Computed values

As measured, YCo3B2 (P6/mmm) has a volume of 11.11 Å³/atom (diffraction). r2SCAN gives YCo3B2 (space group P6/mmm, hexagonal) a volume of 10.8 Å³ per atom.
r2SCAN+rVV10 gives CuAsSe (space group Pnma) a modulus of rigidity of 27 GPa and an E of 71 GPa.
r2SCAN predicts that LaCuMo2O8 (space group C2) has a volume of 13.5 Å³ per atom.
r2SCAN+U gives Ca7Cu16PdO32 (space group P2) a volume of 10.8 Å³ per atom.
r2SCAN+rVV10 predicts that LaI2Cl (space group I4/m, tetragonal) has an E_f of -2.12 eV/atom.
HSE06 gives TlY3F10 (space group Fm-3m, cubic) a computed band gap of 7.20 eV.
r2SCAN predicts that the (110) surface of YIn7Ge7O24(CO4) (space group P1, triclinic) has a γ_surf of 1.00 J m-2.
r2SCAN gives Fe4CoCuAs4 (space group I-4, tetragonal) a computed band gap of 0.00 eV.